Simulation summary

Formula & Space group & Theory & Remark & Volume [Å³/atom] & lab value \\
\hline
SnPb3F8 & Pm-3m & PET-MAD-S 1.6 (machine-learned potential) & - & 17.1 & - \\
ideal β-cristobalite silica & - & DFT-PBEsol & - & 17.1 & volume = 15.04 Å³/atom (diffraction) \\
ordered CdSe0.5Te0.5 & R3m & DFT-PBEsol & - & 30.9 & - \\
Nb3Co3Ni5 & Cm & DFT-PBE & - & 12.5 & - \\
ThPd2Si2 & I4/mmm & DFT-PBEsol & - & 17.5 & - \\
LaCeNi5Cu5 & Amm2 & DFT-PBE & - & 14.8 & - \\
ordered Ti0.75Zr0.25O2 & Amm2 & PET-MAD-S 1.6 (machine-learned potential) & - & 11.1 & - \\
GeHfSiO6 & P2 & MACE-MPA-0 (machine-learned potential) & - & 18.3 & - \\
ordered Hf0.75Ti0.25N & Pm-3m & DFT-PBEsol & - & 11.0 & - \\
MnPSe3 (manganese phosphorus triselenide) & R-3 & DFT (LDA) & not the ground state & 21.2 & - \\
zinc-blende aluminum phosphide & F-43m & DFT-PBEsol & - & 20.5 & - \\
LuOs2Si2 & I4/mmm & DFT-PBEsol & - & 16.1 & - \\
Ge2N2O & Cmc21 & DFT-PBEsol & - & 14.0 & volume = 13.68 Å³/atom (diffraction) \\
Y4InCu3 & Im-3m & DFT (LDA) & - & 21.0 & - \\
ordered Cd0.75Zn0.25Te0.75Se0.25 & R3m & Stillinger-Weber (force field) & - & 30.9 & - \\
AgCoAlO3 & Imm2 & DFT-PBE & not the ground state & 11.4 & - \\